VWO5 (Cm) by GAM -> largest spin moment on one atom 0.960 μB
SnMn4Sb3 (No. 187), moments aligned in the same direction by LDA -> largest spin moment on one atom 2.427 μB
Cr4LaSe8 (No. 166), spins antiparallel between neighbouring (10-10) planes by HSE06 -> largest spin moment on one atom 3.079 μB
CrAg3H6 (No. 12) by PBEsol -> largest spin moment on one atom 2.766 μB
AlCr4CuSe8 (No. 216) by optB86b-vdW -> largest spin moment on one atom 2.912 μB
CuSO4 (No. 15) by r²SCAN -> largest spin moment on one atom 0.692 μB, median energy of the optical transitions 10.10 eV [experimental value: CuSO4 (Pnma): ordered moment 1 μB (for Cu, roughly, by neutron diffraction)]
CoAuNa2O4 (No. 6), under 2 GPa pressure by vdW-DF-C09 -> largest spin moment on one atom 1.495 μB
brannerite-type Ti2UO6 by PBEsol+U -> largest spin moment on one atom 2.011 μB